First-principles data

PBEsol gives Sc$_2$InGaN$_4$ (space group #46) a formation energy of -0.97 eV per atom.
rev-vdW-DF2 gives HfPt$_2$Se$_5$Te (space group #8) a formation energy of -0.59 eV per atom.
TM gives Y$_4$Rh$_2$Co$_2$BC (space group #139) a magnetic moment of 0.18 μB per atom.
r2SCAN predicts that Cs2FeBrF6 (space group I4/mmm) has a magnetic moment of 0.50 μB per atom.
HSE06 gives SrCu$_2$O$_3$ (space group #65) (-3% strain applied along the [001] axis) a calculated band gap of 0.00 eV.
OFR2 gives VRu$_3$ (space group #221) a density of states within about 0.2 eV of the Fermi level of 1.158 states/eV per atom and a mean Fermi velocity of 4.436 10⁵ m/s.
TM predicts that Al$_6$NP$_4$As (space group #156) has a calculated band gap of 0.34 eV.
ωB97X predicts that Ag$_2$SiS$_3$ (space group #14) has a calculated band gap of 7.34 eV.
SCAN gives Pb5CdSe6 (space group C2/m) (remark: doubtful: it includes the strain energy of another functional's geometry) a formation energy of -0.59 eV per atom.
r2SCAN predicts that VNi$_6$Si (space group #123) (-1.6% strain applied along the [100] axis) has a density of states within about 0.2 eV of the Fermi level of 0.710 states/eV per atom, an energy relative to the unstrained cell of 1.676 meV/atom and a uniaxial stress, positive in tension of -3.066 GPa.
evGW0@r2SCAN predicts that PdSeBr (space group #12) (in the PdSBr lattice) has a calculated band gap of 1.71 eV.
TM gives TaNbWMo (space group Cmmm) a density of states within about 0.4 eV of the Fermi level of 0.764 states/eV per atom.
PBEsol gives ZrTa2Fe3 (space group P4/mmm) (-1.2% biaxial strain in the (001) plane) a lattice constant a of 3.005 Å, a lattice constant c of 9.432 Å, a density of 12.10 g/cm³, a mean distance to the nearest neighbour of 2.600 Å, a shortest distance from Fe to its first shell of neighbours of 2.553 Å and a longest distance from Fe to its first shell of neighbours of 3.005 Å.
rev-vdW-DF2 predicts that Y$_2$SSe$_2$ (space group #160) (in the Bi$_2$SSe$_2$ lattice) has an elastic constant C33 of 25.36 GPa, an elastic constant C44 of 5.76 GPa and a Poisson's ratio (Hill average) of 0.259.
HSE06+D3 gives ε-InSe a calculated smallest direct gap of 1.220 eV. In experiments on it, the band gap is 1.31 eV (4 K, near-band-edge photoluminescence peak).
G0W0+BSE predicts that Cs$_2$SnF$_6$ (space group #225) has a binding energy of the lowest direct exciton of 2.928 eV, an energy of the lowest bright exciton of 7.920 eV and a refractive index at 589 nm with excitons of 1.451.
r2SCAN+D3(BJ) gives C14H12N2O4 (space group P-1) a lowest optical phonon at the zone centre (negative if imaginary) of 45.28 cm⁻¹.
HSE06 gives Sn$_2$ZnO$_2$Cl$_2$ (space group #12) a volume of 21.0 Å³ per atom.
r2SCAN gives Zr$_4$CdC$_2$As (space group #187) a density of states within about 0.2 eV of the Fermi level of 0.528 states/eV per atom.
r2SCAN predicts that PdNiSn (space group #189) (remark: doubtful) has a density of states within about 0.2 eV of the Fermi level of 0.361 states/eV per atom.
r2SCAN gives SrCaIrPtSn4 (space group Amm2) (+1% biaxial strain in the (001) plane) a volume of 23.9 Å³ per atom.
r2SCAN predicts that MnFe$_3$Co$_3$ (space group #42) has a lattice constant a of 2.856 Å, a lattice constant b of 4.060 Å, a lattice constant c of 28.14 Å, a density of 8.126 g/cm³, a mean distance to the nearest neighbour of 2.445 Å and a shortest distance from Co to its first shell of neighbours of 2.429 Å.
LDA predicts that ScCrIr$_6$ (space group #123) has a volume of 13.8 Å³ per atom.
PBEsol+SOC gives Fr$_2$Ni$_2$Br$_3$Cl$_3$ (space group #166) a density of states within about 0.2 eV of the Fermi level of 0.645 states/eV per atom, a largest spin moment on one atom of 0.466 μB and a largest orbital moment on one atom, in size of 0.091 μB.
r2SCAN gives K5AgO2Se (space group P4/mmm) an elastic constant C33 of 64.09 GPa, an elastic constant C44 of 7.56 GPa, a Poisson's ratio (Hill average) of 0.304, a longitudinal speed of sound in a polycrystal of 3.957 km/s, a transverse speed of sound in a polycrystal of 2.100 km/s and an elastic Debye temperature of 229.1 K.
PET-MAD-S 1.6 (machine-learned potential) gives Ir$_7$Sn (space group #225) (+2.4% [110] uniaxial strain, lateral dimensions fixed) an energy relative to the unstrained cell of 12.38 meV/atom and a uniaxial stress, positive in tension of 10.71 GPa.
WC predicts that Ge$_4$RuP$_4$ (space group #1) (remark: doubtful) has an electron effective mass of 0.23 electron masses.
HSE06 predicts that MgPb$_4$SSe$_4$ (space group #87) (1.5 GPa) has a calculated band gap of 1.26 eV.
PBEsol gives ZrZnInAl (space group #47) a volume of 18.0 Å³ per atom.
MACE-MPA-0 (machine-learned potential) predicts that Cu2ZnSiS2Se2 (space group Fmm2) has a formation energy of -0.47 eV per atom.
rVV10 predicts that ZrVS4 (space group P-3m1) has a density of 3.650 g/cm³, a mean distance to the nearest neighbour of 2.497 Å, a lattice constant a of 3.529 Å, a lattice constant c of 11.41 Å and a mean distance from the Zr site to its 6 nearest neighbours of 2.555 Å.
AM05 gives MgHg$_2$Zn$_3$Te$_6$ (space group #25) (4 GPa) a calculated smallest direct gap of 0.732 eV.